RbPbPS4 (P212121): theory against experiment

Volume
- calculated, r2SCAN+rVV10: 26.52 Å³/atom
- calculated, r2SCAN meta-GGA: 27.72 Å³/atom
- lab: 26.44 Å³/atom (153 K, diffraction)